Calculated properties

Q: What does HSE06@PBE give for ilmenite NaSbO3?
A: The computed Eg is 4.68 eV.
In experiments on it, the band gap is 3.6 eV (ilmenite).

Q: What does DFT-PBE give for a sheet of MoSe2?
A: The computed Eg is 0.00 eV.

Task: estimate the DFT-PBEsol result for a rocksalt ZrN(001) slab (9.2 Å thick).
Answer: computed Eg 0.00 eV
In the lab, bulk ZrN (Fm-3m) shows a band gap of 0 eV (a metal, no gap).

Q: What does HSE06@PBE give for a sheet of In2TeSe (space group R3m) (1 layer)?
A: The computed Eg is 1.79 eV.

Task: estimate the PW91 result for B19 TiPt (space group Pmma).
Answer: computed Eg 0.00 eV

Task: estimate the DFT-HSE06 result for a rocksalt KF(001) slab (5.3 Å thick).
Answer: computed Eg 6.62 eV
Experiment gives bulk KF (Fm-3m) a band gap of 10.8 eV.

Task: estimate the HSE06@PBE result for an isolated sheet of monoclinic Sn3S2Se4 (space group No. 12) (number of layers: 1).
Answer: computed Eg 1.43 eV

Q: What does HSE06@PBE give for an orthorhombic Cd3SeS2(110) slab (space group No. 36) (6.3 Å thick)?
A: The computed Eg is 2.80 eV.

Q: What does r2SCANh give for tetragonal Ti2PbBaO6 (space group No. 99)?
A: The computed Eg is 3.01 eV.

Q: What does PBE0@PBE give for rhombohedral Ta2LiNaO6 (space group No. 146)?
A: The computed Eg is 5.88 eV.

Task: estimate the DFT-HSE06 result for monoclinic Sb4Se3TeS2 (space group No. 8).
Answer: computed Eg 0.40 eV

Task: estimate the DFT-PBEsol result for the (100) surface of TaW (space group C2/m) (6.4 Å film).
Answer: computed Eg 0.00 eV

Task: estimate the DFT-PBEsol result for a (110) film of Cr2Al (about 8 Å thick).
Answer: computed Eg 0.00 eV

Task: estimate the HSE06@PBE result for a cubic BaF2(111) slab (10.8 Å thick).
Answer: computed Eg 8.04 eV
When bulk BaF2 (Fm-3m) is measured, the band gap is 10.5 eV.

Q: What does r2SCAN+rVV10 give for a trigonal GaIn3N3As(11-20) slab (space group No. 156) (5.4 Å thick)?
A: The computed Eg is 0.24 eV.

Task: estimate the GLLB-SC result for Mg4Cd2SSe2Te3 (space group Cm).
Answer: computed Eg 2.40 eV

Task: estimate the DFT-r2SCAN result for a cubic Al3Ir(111) slab (space group No. 221) (13.3 Å thick).
Answer: computed Eg 0.00 eV

Task: estimate the DFT-PBEsol result for LaYTa2O8 (space group P2).
Answer: computed Eg 3.86 eV

Q: What does HSEsol give for a rhombohedral Pb5S3SeTe(11-20) slab (space group No. 160) (4.3 Å thick)?
A: The computed Eg is 2.08 eV.

Q: What does rev-vdW-DF2 give for trigonal Ge2Sb2Se5 (space group No. 164) (remark: doubtful: the gap is so narrow that the bands may be crossed or inverted)?
A: The computed Eg is 0.10 eV.

Task: estimate the DFT-PBEsol result for a NaTl-type CdLi(111) slab (space group No. 227) (7.6 Å thick).
Answer: computed Eg 0.00 eV

Task: estimate the HSEsol result for a monoclinic ordered Mg0.5Zn0.5O(010) slab (space group No. 12) (7.5 Å thick).
Answer: computed Eg 2.37 eV
When Mg0.5Zn0.5O (alloy, P63mc) is measured, the band gap is 4.5 eV (film).

Task: estimate the DFT-PBEsol result for a monoclinic AlIn2Cu3O6(100) slab (space group No. 12) (21.1 Å thick).
Answer: computed Eg 0.18 eV

Task: estimate the HSE06@PBE result for monoclinic HgSnSe2 (space group No. 8).
Answer: computed Eg 0.53 eV